Simulation summary

hexagonal Cu2ZrF10 (space group P-6m2); DFT (r2SCAN); maximum on-site magnetic moment 1.23 μB; magnetization 0.27 T
triclinic Li2Fe3O5 (space group P1); r2SCAN+U; maximum on-site magnetic moment 3.98 μB; magnetization 1.25 T; ferromagnetic stabilization energy relative to the lowest competing magnetic order -25 meV per magnetic atom
rhombohedral potassium hexafluoroplatinate(V) (space group R-3); DFT (r2SCAN); maximum on-site magnetic moment 0.38 μB; magnetization 0.10 T; abs(P(EF)) 100 %; ferromagnetic stabilization energy relative to the lowest competing magnetic order 4 meV per magnetic atom
orthorhombic Mn3Fe2B2 (space group Amm2); DFT (r2SCAN); maximum on-site magnetic moment 3.14 μB; magnetization 0.00 T; abs(P(EF)) 0.0 %; ferromagnetic stabilization energy relative to the lowest competing magnetic order -26 meV per magnetic atom
A15 V3Al; DFT (r2SCAN); maximum on-site magnetic moment 1.17 μB; magnetization 0.00 T; abs(P(EF)) 0.0 %; ferromagnetic stabilization energy relative to the lowest competing magnetic order -15 meV per magnetic atom
tetragonal Tl2NiCoCl6 (space group P4/mmm); r2SCAN+U; maximum on-site magnetic moment 2.64 μB; magnetization 0.00 T; ferromagnetic stabilization energy relative to the lowest competing magnetic order -106 meV per magnetic atom
monoclinic chromium(II,III) fluoride (space group C2/m); r2SCAN+U; maximum on-site magnetic moment 2.93 μB; magnetization 0.00 T; ferromagnetic stabilization energy relative to the lowest competing magnetic order -57 meV per magnetic atom [measured: Cr2F5 (C2/c): ordered moment 2.66 μB (for Cr, 2 K, neutron powder diffraction)]
monoclinic MnAg2Hg2 (space group C2/m); DFT (r2SCAN); maximum on-site magnetic moment 4.25 μB; magnetization 0.00 T; abs(P(EF)) 0.0 %; ferromagnetic stabilization energy relative to the lowest competing magnetic order -26 meV per magnetic atom
V6Ni16Si7 (space group Fm-3m); r2SCAN+rVV10 (remark: the magnetic order is undecided); maximum on-site magnetic moment 1.75 μB; magnetization 0.12 T; abs(P(EF)) 4 %; ferromagnetic stabilization energy relative to the lowest competing magnetic order -25 meV per magnetic atom
Mn5FeIr3Pt (space group I41md); DFT (r2SCAN); maximum on-site magnetic moment 3.66 μB; magnetization 0.00 T; abs(P(EF)) 0.0 %; ferromagnetic stabilization energy relative to the lowest competing magnetic order -295 meV per magnetic atom
monoclinic NaMn2Cl6 (space group C2/m); r2SCAN+U; maximum on-site magnetic moment 4.17 μB; magnetization 0.49 T; ferromagnetic stabilization energy relative to the lowest competing magnetic order 4 meV per magnetic atom
monoclinic CuNiF6 (space group P21/c); r2SCAN+U; maximum on-site magnetic moment 1.15 μB; magnetization 0.13 T; ferromagnetic stabilization energy relative to the lowest competing magnetic order -54 meV per magnetic atom